Calculated properties

GaMgSc in P6₃/mmc, hexagonal was studied in DFT-r2SCAN, where its enthalpy of formation equals -0.43 eV per atom. Hg3Re2O8S2 in R-3m (compare: mixture) was studied in RPBE, where its RPBE equilibrium volume equals 26.77 Å³ per atom and its energy of formation E_f at the RPBE level equals -1.084 eV per atom. AgAuF₄ (silver tetrafluoroaurate) in I4/mcm, tetragonal was studied in DFT-HSE06, where its calculated Eg^dir equals 3.54 eV, its calculated Eg^SOC equals 3.45 eV, its theoretical density equals 6.66 g cm⁻³ and its decomposition energy (negative if stable) equals -108 meV atom⁻¹. Th₂CTe₂ in R3̄m, rhombohedral was studied in r2SCAN+rVV10, where its enthalpy of formation equals -0.79 eV per atom. Measurements on YNbO4 (β-fergusonite, C2/c) find a density of 5.57 g/cm³ (calculated from cell). YNbO₄ (yttrium niobate) in Cmcm, orthorhombic was studied in r2SCAN+U, where its theoretical density equals 4.19 g cm⁻³ and its decomposition energy (negative if stable) equals 183 meV atom⁻¹. Zn₃S₂O₁₁Te in P1, triclinic was studied in DFT-r2SCAN, where its theoretical density equals 3.70 g cm⁻³, its decomposition energy (negative if stable) equals 43 meV atom⁻¹ and its crystal binding energy relative to isolated atoms equals 4.03 eV per atom. Within DFT-PBE, Mn₂NbAs in Fm3̄m, cubic is found to have a magnetic moment of 0.00 μ_B/atom. In the lab, Cs2SnCl6 (Fm-3m) shows an optical gap of 4.53 eV (powder, diffuse reflectance). vacancy-ordered double perovskite cesium tin(IV) chloride was studied in G0W0 with the Bethe-Salpeter equation (from r2SCAN), where its calculated G0W0+BSE optical gap equals 4.28 eV, its lowest direct exciton energy (G0W0+BSE) equals 4.28 eV and its calculated binding energy of the exciton associated with the optical gap equals 1.19 eV. Y₂Eu₂ON₃ in P4/mmm, tetragonal was studied in DFT-r2SCAN, where its theoretical density equals 7.33 g cm⁻³, its decomposition energy (negative if stable) equals 61 meV atom⁻¹, its crystal binding energy relative to isolated atoms equals 5.72 eV per atom and its density of states at the Fermi level equals 0.98 per eV per atom. orthorhombic zinc tin nitride in Pna2₁, orthorhombic was studied in a fit to the RPA's screening (on r2SCAN's bands), where its inverse screening length μ equals 1.35 Å⁻¹. Within DFT-r2SCAN, PdCuO₂ in I4₁22, tetragonal is found to have a current spin polarization along the optimal direction of 0.0 %, a maximum altermagnetic spin splitting of 0.00 eV, a mean altermagnetic spin-splitting energy ⟨ΔE⟩ of 0.000 eV and an E(lowest non-altermagnetic order) − E(lowest altermagnetic order) of -3.7 meV per magnetic atom. P₂H₆SSe in R3m, rhombohedral was studied in r2SCAN+D4, where its theoretical density equals 2.16 g cm⁻³ and its decomposition energy (negative if stable) equals -19 meV atom⁻¹. NaNiBO3 in C2/c was studied in a test of r2SCAN+U's magnetic order (no splitting calculated), where its mean altermagnetic spin-splitting energy calculated with the HSE06 hybrid functional equals 0.000 eV. Cr₅K₄O₁₀ in R3̄m, rhombohedral was studied in DFT-r2SCAN, where its theoretical density equals 4.27 g cm⁻³, its decomposition energy (negative if stable) equals 85 meV atom⁻¹, its crystal binding energy relative to isolated atoms equals 4.71 eV per atom and its density of states at the Fermi level equals 0.24 per eV per atom. Rb₄O₂Br₂ in I4/mmm, tetragonal was studied in r2SCAN+rVV10, where its magnetic moment equals 0.00 μ_B/atom. Within DFT-r2SCAN, VSiP in C2/m is found to have a volume per atom of 14.1 Å³ per atom. In experiments on ThN (Fm-3m), the bulk modulus is 175 GPa (NaCl-type, synchrotron XRD). Within DFT-r2SCAN, rock-salt ThN in Fm-3m is found to have a compression modulus of 187 GPa. Within r2SCAN+rVV10, Cd₂LaKS₄ in R3̄m, rhombohedral is found to have a theoretical density of 4.09 g cm⁻³, a decomposition energy (negative if stable) of 42 meV atom⁻¹ and a crystal binding energy relative to isolated atoms of 3.97 eV per atom. CeCo3Ni2 in P6/mmm was studied in DFT-r2SCAN, where its magnetic moment equals 0.70 μ_B/atom. Within r2SCAN+rVV10, CsSnI₃ (cesium tin triiodide) in R3̄c, rhombohedral is found to have a theoretical density of 4.55 g cm⁻³, a decomposition energy (negative if stable) of 23 meV atom⁻¹ and a crystal binding energy relative to isolated atoms of 2.77 eV per atom. NaAlS2 in R-3m (compare: structure) was studied in DFT-PBE, where its volume per atom (PBE) equals 18.29 Å³ per atom and its GGA-PBE formation energy E_form equals -1.184 eV per atom. AlBe₂Pt in I4/mmm, tetragonal was studied in DFT-r2SCAN, where its volume per atom equals 11.5 Å³ per atom. Within DFT-r2SCAN, Pd₂MgSi₂ in I4/mmm, tetragonal is found to have a magnetic moment of 0.00 μ_B/atom. Within DFT-HSE06, tetragonal lanthanum oxychloride is found to have a calculated band-gap energy of 5.61 eV. Within DFT-HSE06, HfPbS₃ in Pnma, orthorhombic is found to have a calculated Eg^dir of 2.04 eV. LaRhI in P-3m1 was studied in vdW-DF-cx, where its enthalpy of formation equals -1.06 eV per atom. Within DFT-HSE06, VCs₂P₂ in Ibam, orthorhombic is found to have an enthalpy of formation of -0.63 eV per atom. Measurements on EuSe (Fm-3m) find an ordered moment of 6.96 μB (NaCl type, for Eu, extrapolated to 0 K) and a saturation magnetisation of 1.32 T. rock-salt EuSe in Fm-3m was studied in DFT-r2SCAN, where its maximum local magnetic moment equals 6.84 μB, its saturation magnetic polarisation Js equals 1.42 T, its spin polarization ratio at the Fermi energy (absolute value) equals 98 % and its energy change from FM to the most stable non-FM ordering equals 20 meV per magnetic atom. Within DFT-r2SCAN, Os₃ThNdSi₃ in Pmmn, orthorhombic is found to have a theoretical density of 11.42 g cm⁻³, a decomposition energy (negative if stable) of 131 meV atom⁻¹ and a density of states at the Fermi level of 0.50 per eV per atom. Measurements on PbS (Fm-3m) find a density of 7.5 g/cm³ (300 K) and a cohesive energy of 574.2 kJ/mol (standard enthalpy of atomisation at 298 K). Within DFT-r2SCAN, PbS (lead(II) sulfide) in R3m, rhombohedral is found to have a theoretical density of 4.76 g cm⁻³, a decomposition energy (negative if stable) of 125 meV atom⁻¹ and a crystal binding energy relative to isolated atoms of 3.43 eV per atom. TaHfN₃ in Cmcm, orthorhombic was studied in DFT-r2SCAN, where its volume per atom equals 11.0 Å³ per atom. BeRb₂Te₂ in Ibam, orthorhombic was studied in DFT-r2SCAN, where its volume per atom equals 36.4 Å³ per atom.